r2SCAN+rVV10 shifted to the HSE06 gap gives Li<sub>2</sub>ThSb<sub>2</sub> (P-3m1, #164) a refractive index perpendicular to the c axis at 589 nm of 4.34 and a refractive index n in the crystallographic c direction at λ = 589 nm of 3.61.
r2SCAN+U shifted to the HSE06 gap predicts that Cs<sub>2</sub>MnSnO<sub>4</sub> (I-4, #82) has a refractive index perpendicular to the c axis at 589 nm of 1.90 and a refractive index n in the crystallographic c direction at λ = 589 nm of 1.88.
r2SCAN shifted to the HSE06 gap + SOC predicts that Tl<sub>3</sub>BiS<sub>3</sub> (P2<sub>1</sub>/m, #11) has an index of refraction at 589 nm for light polarized 10° from the c-axis of 4.30, a refractive index at 589 nm nearly normal to the bc plane of 4.34 and a refractive index at 589 nm for light polarized along b of 4.37.
r2SCAN shifted to the HSE06 gap predicts that Ca<sub>6</sub>N<sub>2</sub>Se<sub>3</sub> (R-3c, #167) has a refractive index perpendicular to the c axis at 589 nm of 2.46 and a refractive index n in the crystallographic c direction at λ = 589 nm of 2.42.
r2SCAN shifted to the HSE06 gap gives SmO(OH) (P2<sub>1</sub>/m, #11) a refractive index n for 589 nm light polarised normal to (001) of 1.84, a refractive index at 589 nm for light polarized along b of 1.90 and an index of refraction for a-polarized light (589 nm) of 1.90.
r2SCAN+rVV10 shifted to the HSE06 gap predicts that Tl<sub>2</sub>GaBr<sub>3</sub> (Immm, #71) has an index of refraction for a-polarized light (589 nm) of 2.47, a refractive index at 589 nm for light polarized along b of 2.46 and a refractive index n in the crystallographic c direction at λ = 589 nm of 2.48.
r2SCAN+rVV10 shifted to the HSE06 gap predicts that Cs3Pr2ErTe6 (C2/m) has a refractive index n for 589 nm light polarised normal to (001) of 2.62, a refractive index at 589 nm for light polarized along b of 2.88 and an index of refraction for a-polarized light (589 nm) of 2.88.
r2SCAN+rVV10 shifted to the HSE06 gap gives SeS (P1, #1) a refractive index at 589 nm for light polarized at 40° to b of 2.65, a principal refractive index at 589 nm (12° from a) of 2.88 and an index of refraction at 589 nm for light polarized 4° from the c-axis of 3.48.
Experimentally, PbSO3 (P21/m) has a refractive index of 2.052 (at 589 nm, immersion liquids). r2SCAN shifted to the HSE06 gap + SOC predicts that scotlandite (PbSO<sub>3</sub>) has a refractive index at 589 nm for light polarized along b of 2.12, an index of refraction for a-polarized light (589 nm) of 2.14 and a refractive index n for 589 nm light polarised normal to (001) of 2.18.
r2SCAN+rVV10 shifted to the HSE06 gap predicts that Na<sub>8</sub>Bi<sub>2</sub>Se (Immm, #71) has an index of refraction for a-polarized light (589 nm) of 3.41, a refractive index at 589 nm for light polarized along b of 3.55 and a refractive index n in the crystallographic c direction at λ = 589 nm of 3.27.
r2SCAN+rVV10 shifted to the HSE06 gap predicts that Cs<sub>2</sub>InBr<sub>5</sub> (I4mm, #107) has a refractive index perpendicular to the c axis at 589 nm of 1.82 and a refractive index n in the crystallographic c direction at λ = 589 nm of 1.76.
Measurements on SnS (orthorhombic) find a refractive index of 3.6 (single crystal, infrared, extrapolated to zero wavelength, excluding lattice and free-carrier parts, infrared reflection). r2SCAN+rVV10 shifted to the HSE06 gap predicts that SnS (P3m1, #156) has a refractive index perpendicular to the c axis at 589 nm of 3.37 and a refractive index n in the crystallographic c direction at λ = 589 nm of 3.43.
r2SCAN+rVV10 shifted to the HSE06 gap gives C<sub>13</sub>H<sub>11</sub>N<sub>3</sub>O<sub>2</sub>S (P-1, #2) a principal refractive index at 589 nm (13° from a) of 1.74, an index of refraction at 589 nm for light polarized 16° from the c-axis of 1.87 and a refractive index at 589 nm for light polarized at 32° to b of 2.00.
r2SCAN+rVV10 shifted to the HSE06 gap gives ScAsS<sub>3</sub> (Pnma, #62) an index of refraction for a-polarized light (589 nm) of 3.09, a refractive index at 589 nm for light polarized along b of 3.19 and a refractive index n in the crystallographic c direction at λ = 589 nm of 3.16.
r2SCAN+U shifted to the HSE06 gap gives NaMgCrF<sub>6</sub> (P-31c, #163) a refractive index perpendicular to the c axis at 589 nm of 1.44 and a refractive index n in the crystallographic c direction at λ = 589 nm of 1.42.
r2SCAN shifted to the HSE06 gap gives RaZn<sub>2</sub>Si<sub>2</sub>O<sub>7</sub> (Cmcm, #63) an index of refraction for a-polarized light (589 nm) of 1.68, a refractive index at 589 nm for light polarized along b of 1.68 and a refractive index n in the crystallographic c direction at λ = 589 nm of 1.71.
r2SCAN shifted to the HSE06 gap gives ThZrF8 (P21/c) an index of refraction at 589 nm for light polarized 34° from the c-axis of 1.56, a refractive index at 589 nm for light polarized along b of 1.56 and a principal refractive index at 589 nm (44° from a) of 1.57.
r2SCAN shifted to the HSE06 gap gives Li2BeGeO4 (I-4) a refractive index perpendicular to the c axis at 589 nm of 1.69 and a refractive index n in the crystallographic c direction at λ = 589 nm of 1.71.
r2SCAN+U+rVV10 shifted to the HSE06 gap predicts that KAg2CrCl6 (R3) has a refractive index perpendicular to the c axis at 589 nm of 1.96 and a refractive index n in the crystallographic c direction at λ = 589 nm of 1.95.
r2SCAN shifted to the HSE06 gap + SOC predicts that Na<sub>3</sub>Bi<sub>2</sub>ScO<sub>6</sub> (C2/m, #12) has a refractive index n for 589 nm light polarised normal to (001) of 2.23, a refractive index at 589 nm for light polarized along b of 2.47 and an index of refraction for a-polarized light (589 nm) of 2.47.
r2SCAN+rVV10 shifted to the HSE06 gap gives C10H7Br5O2 (Cc) a principal refractive index at 589 nm (28° from a) of 1.70, a refractive index at 589 nm for light polarized along b of 1.95 and an index of refraction at 589 nm for light polarized 29° from the c-axis of 1.97.
r2SCAN+rVV10 shifted to the HSE06 gap predicts that NaAg<sub>2</sub>SnF<sub>8</sub> (P2/m, #10) has a refractive index at 589 nm for light polarized along b of 0.47, a principal refractive index at 589 nm (16° from a) of 1.50 and an index of refraction at 589 nm for light polarized 23° from the c-axis of 1.56.
r2SCAN+rVV10 shifted to the HSE06 gap predicts that C9H7ClO2 (P21/c) has a principal refractive index at 589 nm (44° from a) of 1.69, an index of refraction at 589 nm for light polarized 35° from the c-axis of 1.73 and a refractive index at 589 nm for light polarized along b of 1.76.
r2SCAN+rVV10 shifted to the HSE06 gap gives K<sub>3</sub>UV<sub>2</sub>Se<sub>6</sub> (C2/m, #12) a refractive index at 589 nm for light polarized along b of 1.05, an index of refraction for a-polarized light (589 nm) of 1.16 and a refractive index n for 589 nm light polarised normal to (001) of 2.35.